First-principles data

Compound  Case  Method  Atomic volume [Å³/atom]  measured
α-lithium oxide  +0.5% uniaxial strain along [001]  PBEsol+D3(BJ)  7.8  unstrained Li2O (Fm-3m): volume = 8.22 Å³/atom (diffraction)